We ran LDA (VWN) on Cr (Im-3m) and found that its near-Fermi-level density of states (DOS, window half-width ≈ 0.2 eV) is 0.711 states/eV per atom and its Fermi velocity averaged over the Fermi surface is 5.373 10⁵ m/s. When a film with its surfaces parallel to the (001) planes of Nb (~12 Å thick) is calculated with DFT-PBEsol, the near-Fermi-level density of states (DOS, window half-width ≈ 0.2 eV) is 1.314 states/eV per atom. When a film with its surfaces parallel to the (001) planes of Al$_{5}$Co (approx. thickness: 13 Å, orientation: {111} (parent cubic basis)) is calculated with DFT-PBEsol, the near-Fermi-level density of states (DOS, window half-width ≈ 0.2 eV) is 0.539 states/eV per atom. We ran DFT-PBE on the (11-20) surface of R8 Ge (R-3) (16.0 Å film, hydrogen-capped) (remark: doubtful) and found that its near-Fermi-level density of states (DOS, window half-width ≈ 0.2 eV) is 0.030 states/eV per atom. When the (110) surface of In (Fm-3m) (10.1 Å film) is calculated with DFT (LDA) (remark: doubtful), the near-Fermi-level density of states (DOS, window half-width ≈ 0.2 eV) is 0.527 states/eV per atom. We ran DFT-PBE on trigonal Al$_{3}$Ni$_{2}$Co (10$\bar{1}$0) (P$\bar{3}$m1, #164) (17.5 Å slab) and found that its near-Fermi-level density of states (DOS, window half-width ≈ 0.2 eV) is 0.640 states/eV per atom. When a film with its surfaces parallel to the (001) planes of PdAs$_{2}$ (~9 Å thick) is calculated with DFT-r2SCAN, the near-Fermi-level density of states (DOS, window half-width ≈ 0.2 eV) is 0.408 states/eV per atom. We ran PBE+D3(BJ) on a sheet of CuBr2 (C2/m) (1 layer) and found that its near-Fermi-level density of states (DOS, window half-width ≈ 0.2 eV) is 0.889 states/eV per atom. We ran rSCAN on a film with its surfaces parallel to the (001) planes of NbC (~11 Å thick) and found that its near-Fermi-level density of states (DOS, window half-width ≈ 0.2 eV) is 0.347 states/eV per atom. We ran LDA+SOC on delta′-NbN (P63/mmc) and found that its near-Fermi-level density of states (DOS, window half-width ≈ 0.2 eV) is 0.209 states/eV per atom and its Fermi velocity averaged over the Fermi surface is 4.526 10⁵ m/s. We ran DFT-PBE on NaHfGa8 (C2/m) and found that its near-Fermi-level density of states (DOS, window half-width ≈ 0.2 eV) is 0.333 states/eV per atom. When 6R-CaSi$_{2}$ (11$\bar{2}$0) (9.7 Å slab) is calculated with PBE+D3, the near-Fermi-level density of states (DOS, window half-width ≈ 0.2 eV) is 0.338 states/eV per atom. We ran DFT-PBE on monoclinic CrVH (Cm, #8) and found that its near-Fermi-level density of states (DOS, window half-width ≈ 0.2 eV) is 0.610 states/eV per atom and its Fermi velocity averaged over the Fermi surface is 2.763 10⁵ m/s. We ran DFT-PBE on tetragonal SnCuAs$_{2}$ (110) (I$\bar{4}$2d, #122) (4.1 Å slab) and found that its near-Fermi-level density of states (DOS, window half-width ≈ 0.2 eV) is 0.740 states/eV per atom. We ran DFT-PBE on cubic Pb$_{3}$Y (111) (Pm$\bar{3}$m, #221) (14.1 Å slab) and found that its near-Fermi-level density of states (DOS, window half-width ≈ 0.2 eV) is 0.640 states/eV per atom. When tetragonal NiRhAs (100) (P4/nmm, #129) (3.6 Å slab) is calculated with DFT-PBEsol, the near-Fermi-level density of states (DOS, window half-width ≈ 0.2 eV) is 0.808 states/eV per atom. When tetragonal SnSrP (100) (P4/nmm, #129) (6.5 Å slab) is calculated with PW91, the near-Fermi-level density of states (DOS, window half-width ≈ 0.2 eV) is 0.240 states/eV per atom. We ran DFT-PBE on CaCo2As2 (I4/mmm) and found that its near-Fermi-level density of states (DOS, window half-width ≈ 0.2 eV) is 0.554 states/eV per atom, its near-E$_{F}$ spin polarization is 22.51 % and its maximum spin magnetic moment on a single atom is 0.649 μB. In experiments on CaCo2As2 (I4/mmm), the ordered moment is 0.37 μB (for Co, 10 K, saturation magnetisation). When monoclinic WNbGe$_{2}$Si$_{2}$ (Cm, #8) is calculated with rev-vdW-DF2, the near-Fermi-level density of states (DOS, window half-width ≈ 0.2 eV) is 0.269 states/eV per atom. When rhombohedral Ti$_{3}$O$_{2}$ (R$\bar{3}$c, #167) is calculated with DFT-PBE (remark: doubtful), the near-Fermi-level density of states (DOS, window half-width ≈ 0.2 eV) is 0.315 states/eV per atom. When CrB-type SrSi (001) (8.1 Å slab) is calculated with r2SCAN+rVV10, the near-Fermi-level density of states (DOS, window half-width ≈ 0.2 eV) is 0.613 states/eV per atom. We ran DFT-PBEsol on the (101) surface of MnFe (P4/mmm) (7.9 Å film) (remark: doubtful) and found that its near-Fermi-level density of states (DOS, window half-width ≈ 0.2 eV) is 1.376 states/eV per atom. We ran DFT-PBE on Ruddlesden-Popper RuBa$_{2}$O$_{4}$ (001) (20.4 Å slab) and found that its near-Fermi-level density of states (DOS, window half-width ≈ 0.2 eV) is 0.488 states/eV per atom, its near-E$_{F}$ spin polarization is -18.98 % and its maximum spin magnetic moment on a single atom is 0.920 μB. We ran DFT-PBEsol on hexagonal PtLi (11$\bar{2}$0) (P$\bar{6}$m2, #187) (5.5 Å slab) (remark: doubtful) and found that its near-Fermi-level density of states (DOS, window half-width ≈ 0.2 eV) is 0.293 states/eV per atom.